DFT results

| Formula | Space group | Case | Method | Remark | Result | measured |
|---|---|---|---|---|---|---|
| Al2LuScO6 | No. 164 | substitutional F on the O site (site 1 of 3), 1 out of 18 | r²SCAN | - | substitution energy 1.84 eV | - |
| CuFeMn6 | No. 200 | - | TPSS | doubtful | DOS within ~0.4 eV of E_F 1.416 states/eV per atom | - |
| ordered Zr0.5Ti0.5C | No. 166 | substitutional P on the C site, 12.5% P substitution | WC | - | DOS within ~0.4 eV of E_F 0.219 states/eV per atom | - |
| ordered InP0.25As0.5Sb0.25 | No. 38 | neutral Sb antisite on the P site, 32-atom cell, chemical potentials of the pure elements | GGA-PBE | - | defect formation enthalpy ΔH_f 0.16 eV | - |
| ordered W0.5Mo0.5SeTe | No. 8 | - | rev-vdW-DF2 | - | formation energy from the elements -0.38 eV/atom | - |
| palladium (Pd) | No. 225 | - | GGA-PBEsol | - | cell volume per atom 14.6 Å³ per atom | volume = 14.75 Å³/atom (diffraction) |
| Hf2TiN3 | Immm | - | PET-MAD-S 1.6 (machine-learned potential) | - | E_mix (ref. HfN and TiN, both Fm-3m) 2.856 meV per atom | - |
| TaPb2FeO6 | No. 225 | substitutional Ca on the Fe site, 1 out of 4 | GGA-PBEsol | - | net spin magnetization integrated over the cell 14 μB; maximum site-projected spin moment 3.753 μB | - |
| ScTlSe2 | R-3m | (11-20) surface, 3.9 Å film | GGA-PBE | - | ionization potential (IP) 5.47 eV | - |
| TaSiC2 | No. 156 | substitutional As on the C site (next to 3 Si and 1 Ta), 1 out of 18 | GGA-PBEsol | - | DOS within ~0.4 eV of E_F 0.354 states/eV per atom | - |
| lithium gallate (LiGaO2) | No. 92 | (001) slab, t_film = 8.0 Å | LDA | - | ionization potential (IP) 6.64 eV | - |
| zinc-blende Si0.5Ge0.5 (110) | No. 216 | H-passivated thin film, t = 6.0 Å | HSE06@PBE | - | theoretical direct band gap 2.172 eV | - |
| Co2Cu | I4/mmm | - | PET-OMat-S (machine-learned potential) | - | c44 121.7 GPa; isotropic Poisson ratio (VRH) 0.311; polycrystalline longitudinal sound velocity 5.500 km/s; polycrystalline transverse sound velocity 2.881 km/s; Debye temperature from elastic constants 429.0 K | - |
| Cs6Cl5Br | No. 65 | neutral Cl vacancy (site 1 of 3), supercell of 24 atoms | GGA-PBEsol | doubtful | net spin magnetization integrated over the cell 1 μB | - |
| In3GaSe4 | Pm | sheet, 2 layers | r2SCAN+D3(BJ) | doubtful | ionization potential (IP) 5.98 eV | - |
| Bi4Sb2TeS8 | - | sheet | GGA-PBEsol | - | ionization potential (IP) 5.88 eV | - |